Calculated properties

Q: What does r²SCAN give for Cu$_{3}$VO$_{6}$ (space group No. 2)?
A: The cell volume per atom is 11 Å³/atom.

In experiments on MgAgAs (F-43m), the volume is 20.25 Å³/atom (diffraction).
Q: What does r2SCAN+rVV10 give for MgAgAs (space group No. 62)?
A: The cell volume per atom is 19 Å³/atom.

Task: estimate the r²SCAN result for CuGe$_{2}$N$_{3}$ (space group No. 36) (treated as non-magnetic).
Answer: cell volume per atom 11 Å³/atom

Task: estimate the r2SCAN+U+rVV10 result for CoTa$_{2}$O$_{7}$ (space group No. 21).
Answer: cell volume per atom 13 Å³/atom

Q: What does r2SCAN+rVV10 give for La$_{2}$VTe$_{4}$ (space group No. 55)?
A: The cell volume per atom is 32 Å³/atom.

Task: estimate the HSE06+D3 result for ScSnSbS$_{5}$ (space group No. 11).
Answer: cell volume per atom 22 Å³/atom

Task: estimate the r²SCAN result for InGeSi (space group No. 63).
Answer: cell volume per atom 23 Å³/atom

Task: estimate the r2SCAN+U result for KMn$_{3}$Fe$_{2}$O$_{8}$(OH)$_{3}$ (space group No. 36).
Answer: cell volume per atom 10 Å³/atom

Measurements on TiPd3 (Pm-3m) find a volume of 13.94 Å³/atom (diffraction).
Q: What does r²SCAN give for L12 TiPd$_{3}$?
A: The cell volume per atom is 15 Å³/atom.

Q: What does r²SCAN give for Hf$_{3}$TiN$_{5}$ (space group No. 8)?
A: The cell volume per atom is 12 Å³/atom.

Task: estimate the r²SCAN result for BaMoAgP$_{3}$ (space group No. 2).
Answer: cell volume per atom 21 Å³/atom

Q: What does r2SCAN+rVV10 give for MgPNS$_{2}$ (space group No. 33)?
A: The cell volume per atom is 18 Å³/atom.

Q: What does r2SCAN+rVV10 give for WO$_{3}$(NO)(NO$_{3}$) (space group No. 8)?
A: The cell volume per atom is 14 Å³/atom.

Task: estimate the r2SCAN+rVV10 result for Tl$_{2}$MgSnTe$_{4}$ (space group No. 125).
Answer: cell volume per atom 33 Å³/atom

Q: What does r2SCAN+rVV10 give for Ru$_{3}$P$_{4}$ (space group No. 98)?
A: The cell volume per atom is 14 Å³/atom.

Q: What does r2SCAN+rVV10 give for NiCuAuSe (space group No. 25)?
A: The cell volume per atom is 15 Å³/atom.